DFT results

ZrVN2 (space group No. 123) (cell parameters taken from ZrTiN2) was studied in DFT-PBE, where its bulk modulus equals 212 GPa.
NbTe4 (space group No. 124) was studied in PET-OMAD-S (machine-learned potential), where its bulk modulus equals 36 GPa.
Within DFT-PBE, GaRu3C (space group No. 221) (cell parameters taken from ZrRu3C) is found to have a bulk modulus of 198 GPa.
HfAlTaN3 (space group No. 156) was studied in PET-OMat-S (machine-learned potential), where its bulk modulus equals 259 GPa.
HfPtSi (space group No. 62) was studied in DFT-PBE, where its bulk modulus equals 191 GPa.
Within PET-MAD-S 1.6+D3(BJ) (machine-learned potential), BaTiO3 (space group No. 221) (cell parameters taken from SrTiO3) is found to have a bulk modulus of 229 GPa. In the lab, unstrained BaTiO3 (cubic perovskite, Pm-3m) shows a bulk modulus of 200 GPa.
Ge2Si (space group Imm2) was studied in PET-OMAD-S (machine-learned potential), where its bulk modulus equals 71 GPa.
Within DFT-PBE, ordered Si0.5Ge0.5 (space group No. 194) is found to have a bulk modulus of 71 GPa.
Within SevenNet-0 (machine-learned potential), Si-I is found to have a bulk modulus of 98 GPa. Experiment gives Si (Fd-3m) a bulk modulus of 102 GPa (diamond structure, single crystal).
HfTa2O6 (space group No. 164) was studied in MACE-MPA-0 (machine-learned potential) (remark: doubtful: it relaxed to a cell whose proportions differ from the given one's by over 8%), where its bulk modulus equals 293 GPa.
Sn4S7Se (space group R3m) was studied in MACE-MPA-0+D3(BJ) (machine-learned potential), where its bulk modulus equals 52 GPa.
NbWS3Se (space group No. 156) was studied in GFN1-xTB (tight binding), where its bulk modulus equals 54 GPa.
Within MACE-MPA-0 (machine-learned potential), Ta3W2N5 (space group No. 38) is found to have a bulk modulus of 413 GPa.
Within DFT-r2SCAN, bct C (space group No. 139) is found to have a bulk modulus of 420 GPa. In experiments on C (diamond, Fd-3m), the bulk modulus is 442 GPa (ultrasonic measurement).
VMo2N3 (space group No. 194) was studied in SevenNet-0 (machine-learned potential), where its bulk modulus equals 355 GPa.
Ti4CN3 (space group No. 12) was studied in PET-OMat-S (machine-learned potential), where its bulk modulus equals 262 GPa.
Within PET-MAD-S 1.6 (machine-learned potential), WSiC2 (space group Pm) is found to have a bulk modulus of 236 GPa.
Within bond-order (force field), wurtzite CdTe (hexagonal wurtzite as starting point) is found to have a bulk modulus of 37 GPa. Experimentally, CdTe (F-43m) has a bulk modulus of 43.7 GPa.
LuScAl4O8 (space group No. 12) was studied in PET-OMat-S (machine-learned potential), where its bulk modulus equals 157 GPa.
Within DFT-PBEsol, InNaO (space group No. 123) is found to have a bulk modulus of 52 GPa.
Within SevenNet-l3i5 (machine-learned potential), ordered TiSi0.75Ge0.25 (space group No. 10) (remark: doubtful) is found to have a bulk modulus of 110 GPa.
Within DFT-r2SCAN, Na3BiO4 (space group No. 121) is found to have a bulk modulus of 46 GPa.
Within MACE-MPA-0 (machine-learned potential), RuRhCo2 (space group No. 10) is found to have a bulk modulus of 223 GPa.
Within PET-MAD-S 1.6 (machine-learned potential), BeGeCTe (space group I212121) is found to have a bulk modulus of 95 GPa.